* BaCaAl$_8$ intermetallic (space group C2/m): PBE (remark: doubtful) average DOS within approximately ±0.2 eV of the Fermi level 0.291 states/eV per atom
* AuCu$_2$ intermetallic (space group P$\bar{3}$m1), uniaxial strain ∥ [0001]: -1%: LDA average DOS within approximately ±0.2 eV of the Fermi level 0.287 states/eV per atom, Fermi velocity averaged over the Fermi surface 10.63 10⁵ m/s, E$_{strained}$ − E$_{unstrained}$ 0.864 meV atom⁻¹, applied uniaxial stress (σ > 0 for tension) -2.014 GPa
* HfWO4 (space group Cmmm): PBEsol average DOS within approximately ±0.2 eV of the Fermi level 0.723 states/eV per atom
* CoCd intermetallic (space group P$\bar{6}$m2), lattice fixed to that of CoZn: PBE average DOS within approximately ±0.2 eV of the Fermi level 1.144 states/eV per atom, Fermi velocity averaged over the Fermi surface 2.511 10⁵ m/s, spin polarization near the Fermi level -55.21 %, maximum local spin moment 1.098 μ_B
* hcp cobalt metal, relaxed from hcp: RPBE average DOS within approximately ±0.2 eV of the Fermi level 0.861 states/eV per atom, spin polarization near the Fermi level -65.84 %, maximum local spin moment 1.631 μ_B; vs lab value: ordered moment = 1.71 μB (powder, for Co)
* β′-AgZn (space group Pm$\bar{3}$m): LDA average DOS within approximately ±0.2 eV of the Fermi level 0.237 states/eV per atom, Fermi velocity averaged over the Fermi surface 14.81 10⁵ m/s
* NdNi3C (space group Pm-3m), at 1.5 GPa: PBEsol average DOS within approximately ±0.2 eV of the Fermi level 1.868 states/eV per atom, spin polarization near the Fermi level 65.12 %, maximum local spin moment 2.892 μ_B
* ruthenium silicide (RuSi$_2$) (space group Fm$\bar{3}$m): WC average DOS within approximately ±0.2 eV of the Fermi level 0.739 states/eV per atom, Fermi velocity averaged over the Fermi surface 5.687 10⁵ m/s